Within r²SCANh, Li(H$_2$SeO$_3$)(HSeO$_3$) (#7) is found to have a volume of 10.7 Å³/atom. In the lab, it shows a volume of 10.82 Å³/atom (diffraction).